DFT results

[r2SCAN meta-GGA] shandite-type Ni3Pb2Se2 (R-3m): mean atomic volume = 18.8 Å^3/atom; vs experimental value: volume 18.59 Å³/atom (diffraction)
[MACE-MPA-0 (machine-learned potential)] monoclinic PtPdNi2Ge4 (Pm), ε_[001] = -2%, uniaxial: mean atomic volume = 15.2 Å^3/atom
[SevenNet-l3i5 (machine-learned potential)] GaAl2F9 (P4/mmm), -1.5% uniaxial strain along [110]: mean atomic volume = 12.6 Å^3/atom
[DFT (PBEsol)] cubic Al4P3N (P-43m): mean atomic volume = 17.4 Å^3/atom
[PW91] trigonal PbVCSn (P3m1): mean atomic volume = 21.4 Å^3/atom
[GFN1-xTB (tight binding)] orthorhombic GeSi7 (Amm2): mean atomic volume = 22.3 Å^3/atom
[PET-OMat-S (machine-learned potential)] cubic Mg3MnO4 (Pm-3m), (001) plane strained biaxially by -2%: mean atomic volume = 10.0 Å^3/atom
[PBE+D3(BJ)] monoclinic WMoS4 (Pm): mean atomic volume = 17.3 Å^3/atom